First-principles data

crystal  symmetry  system  method  result  expt.
La2WO5  P2/m  -  r²SCAN  formation energy from the elements -3.21 eV atom⁻¹  -
monoclinic gadolinium indium oxide GdInO₂  C2/m, #12  -  r²SCAN  formation energy from the elements -2.65 eV atom⁻¹  -
monoclinic chromium vanadium oxide CrVO₄  Cc, #9  -  r2SCAN+U  bulk modulus 145 GPa  CrVO4 (CrVO4-type, Cmcm): bulk modulus 63 GPa
Li8PtS6  R-3  -  r²SCAN  theoretical Eg (direct) 1.82 eV  -
tetragonal ScCo₂Sn intermetallic  P4/mmm, #123  double counting: fixed, bands: pbesol, kelvin: 600  PBEsol+DMFT at 600 K with a fixed double counting, paramagnetic  DMFT spectral gap in the paramagnetic state 0.0 eV; correlation-induced mass enhancement calculated with DMFT 2.00; Sommerfeld coefficient γ per formula unit from DMFT 31.6 mJ/(mol K²); largest persistent on-site moment along one axis in the paramagnetic DMFT solution 0.51 μ_B; max. local √⟨m_z²⟩ (DMFT) 1.44 μ_B  -
Li19Sc4RhGa8  F-43m  -  r²SCAN  net magnetization 0.00 Bohr magnetons per atom  -
trigonal scandium aluminum nitride ScAl₂N₃  P3m1, #156  -  r²SCAN  net magnetization 0.01 Bohr magnetons per atom  -
orthorhombic sodium magnesium sulfide Na₂MgS₂  Ibam, #72  -  HSE06  net magnetization 0.00 Bohr magnetons per atom  -
rhombohedral ScNi₄Al₃ intermetallic  R-3m, #166  (01-15) slab, no spin  r²SCAN  E_vac − EF 4.17 eV  -
cubic NaSrRuSiO₆  F-43m, #216  -  HSE06  atomic volume 10.3 Å³ per atom  -
ZrNb2O7  Cm  -  r²SCAN  mass density 4.54 g/cm^3; E_hull (compound itself excluded from the hull) 41 meV/atom; atomization energy per atom 6.95 eV atom⁻¹  -
monoclinic calcium yttrium sulfide CaY₂S₄  P2/m, #10  (111) slab  r2SCAN+rVV10  ionization potential 5.63 eV  -
triclinic C₂₆H₂₆O₂N₁₀S₁₄  P-1, #2  -  HSE06+D3  theoretical band gap 1.39 eV  -
orthorhombic Ti₂VGa intermetallic  Cmcm, #63  -  r²SCAN  atomic volume 15.7 Å³ per atom  -
triclinic magnesium iron oxide MgFe₄O₅  P-1, #2  -  r2SCAN+U  bulk modulus 165 GPa  Mg0.2Fe0.8O (alloy, NaCl-type cubic, Fm-3m): bulk modulus 148 GPa (300 K, hydrostatic static compression)
orthorhombic Cr₂Bi₃ intermetallic  Immm, #71  -  r2SCAN+rVV10  net magnetization 0.00 Bohr magnetons per atom  -